| Formula | Space group | System | experiment | Theory | Remark | Result |
|---|---|---|---|---|---|---|
| orthorhombic GaAl3As3Sb | Ima2 | - | - | r2SCAN meta-GGA | doubtful: it includes the strain energy of another functional's geometry | energy relative to the R3m order 3.302 meV/atom |
| rhombohedral ZnGeN2 | R3m | biaxially strained by -0.8% in the (0001) plane | - | PET-OMAD-S (machine-learned potential) | - | lowest optical phonon at the zone centre (negative if imaginary) 117.8 cm⁻¹ |
| SnGe2SiO8 | Immm | +1.5% uniaxial strain along [001] | - | GGA-PBEsol | - | volume 9.9 Å³/atom |
| ScIn3N4 | P3m1 | +0.8% biaxial strain in the (0001) plane | - | HSE06 hybrid DFT | - | computed band gap 1.58 eV |
| orthorhombic EuPdGe2 | Immm | - | - | PBE+U | - | energy of formation -0.63 eV/atom |
| rhombohedral InGa3PSb3 | R3m | - | - | PET-OMAD-S (machine-learned potential) | - | bulk modulus 52 GPa |
| tetragonal CdSn3O4 | P4mm | - | - | DFT-LDA | - | volume 16.8 Å³/atom |
| rhombohedral ordered In0.5Ga0.5Te | R3m | - | - | r2SCAN+D3(BJ) | - | computed band gap 0.30 eV |
| orthorhombic FeAs2 | Pnnm | - | volume = 15.23 Å³/atom (diffraction) | DFT-LDA | - | volume 14.4 Å³/atom |
| tetragonal Sr2ZrTiO6 | I4/m | biaxially strained by +0.75% in the (100) plane | - | GGA-PBE | - | computed smallest direct gap 2.731 eV |
| Cd2ZnSe3 | I-4m2 | - | - | PBE+D3(BJ) | without LO-TO splitting | top optical phonon 209 cm-1 |
| orthorhombic AlB7P8 | Pmm2 | - | - | PBE+D3 | - | computed band gap 0.00 eV |